DFT results

With GW (G₀W₀@r2SCAN), we obtain for cubic SrHfO$_3$ (space group Pm$\bar{3}$m, #221) (start: r²SCAN) a calculated VBM–CBM gap of 6.05 eV. When it is measured, the band gap is 6.1 eV (cubic perovskite).

Calculations on Ge3Te2Se (space group P3m1) with DFT-PBE yield a calculated VBM–CBM gap of 0.56 eV.

Calculations on Cs4KF5 (space group I4/m) with DFT-r2SCAN yield a calculated VBM–CBM gap of 6.18 eV.

Calculations on Au2 Br2 F4 Sn1 (space group Fmmm, #69) with r2SCAN+rVV10 yield a calculated VBM–CBM gap of 0.00 eV.

Calculations on LiPS3 (space group C2/m) with DFT-HSE06 yield a calculated VBM–CBM gap of 2.87 eV.

With DD-RSH-CAM with spin-orbit coupling, we obtain for Al2 B2 Ba1 O7 (space group R32, #155) a calculated VBM–CBM gap of 9.24 eV. Experimentally, it has an optical gap of 6.19 eV.

With DFT-HSE06, we obtain for rubidium potassium selenide (Rb$_3$KSe$_2$) (space group P2$_1$/m, #11) a calculated VBM–CBM gap of 2.86 eV.

With DFT-r2SCAN, we obtain for La2MnSiN4 (space group I-4) a calculated VBM–CBM gap of 0.79 eV.